Benchmark for La3Cu3Bi4 (I-43d)

Lattice constant a. Calculations give 10.08 Å with r2SCAN and 9.943 Å with PBEsol. Measurements give 9.97 Å.